A 2D sheet of GeSe was studied in HSE06@PBE, where its calculated band gap E_g equals 1.3 eV.
Within HSE06, Ga6N5P (Cm) is found to have a calculated band gap E_g of 0.7 eV.
Within PBE, vanadium niobium oxide (VNbO₄) (P2₁/c, monoclinic) is found to have a calculated band gap E_g of 0.0 eV.
Ge₂N₂O (Cmc2₁, orthorhombic) ((001)-plane biaxial strain: +1%) was studied in HSE03, where its calculated band gap E_g equals 3.6 eV.
cadmium zinc oxide (CdZn₂O₃) (Cm, monoclinic) was studied in HSE06@PBE, where its calculated band gap E_g equals 1.6 eV.
In₂Ga₂N₃Sb (Amm2, orthorhombic) was studied in PBE, where its calculated band gap E_g equals 0.0 eV.
Pt₂Pd₂GeNi (Pmmm, orthorhombic) was studied in LDA, where its calculated band gap E_g equals 0.0 eV.
magnesium copper tin telluride (MgCu₂SnTe₄) (I4̄, tetragonal) (uniaxially strained by -1% along [001]) was studied in PBE+U, where its calculated band gap E_g equals 0.2 eV.
A sheet of Nb3Se4 was studied in WC, where its calculated band gap E_g equals 0.0 eV.
Within HSE06@PBE, barium calcium fluoride (BaCa₂F₆) (P3̄m1, trigonal) (P3̄m1-type order, 17% pairs of dissimilar atoms) is found to have a calculated band gap E_g of 8.9 eV.
Rh4Ti3Al (Im-3m) was studied in PBEsol, where its calculated band gap E_g equals 0.0 eV.
Within optB88-vdW, CaSnO3 (Pm-3m) (on the lattice of SrSnO3) is found to have a calculated band gap E_g of 0.8 eV. Experimentally, unstrained CaSnO3 (Pnma) has a band gap of 4.6 eV (powder, diffuse reflectance).
Na₆O₂ClI (P4/mmm, tetragonal) was studied in HSE06@PBE, where its calculated band gap E_g equals 3.5 eV.
ReO3-type WO₃ was studied in LDA, where its calculated band gap E_g equals 0.5 eV. Measurements on WO3 (phase not stated) find a band gap of 2.7 eV (indirect, approximate).
Within PBE, AgBS₂ (R3m, rhombohedral) is found to have a calculated band gap E_g of 0.5 eV.
Within r2SCANh, I-AuBr is found to have a calculated band gap E_g of 2.7 eV.
Within PBEsol, the Ru-Rh-Al compound RuRhAl₂ (P2/m, monoclinic) is found to have a calculated band gap E_g of 0.0 eV.
GeSi₂O₆ (C2, monoclinic) (uniaxially strained by -0.8% along [001]) was studied in HSE06@PBE, where its calculated band gap E_g equals 6.5 eV.
tantalum niobium oxide (TaNbO₅) (C2/m, monoclinic) was studied in PBE, where its calculated band gap E_g equals 1.8 eV.
YSb₂BN₄ (Cm, monoclinic) (under an applied pressure of 6 GPa) was studied in HSE06@PBE, where its calculated band gap E_g equals 0.9 eV.
the Ni-Zn-Cu compound Ni₂ZnCu (Fm3̄m, cubic) was studied in revPBE, where its calculated band gap E_g equals 0.0 eV.
NbGa3 (I4/mmm) was studied in r2SCAN, where its calculated band gap E_g equals 0.0 eV.
In₂AlSbAs₂ (P3m1, trigonal) ((0001)-plane biaxial strain: +1.6%) was studied in PBE0, where its calculated band gap E_g equals 0.0 eV.
lead strontium tin oxide (PbSrSn₂O₆) (P6̄m2, hexagonal) was studied in HSE06@PBE, where its calculated band gap E_g equals 4.0 eV.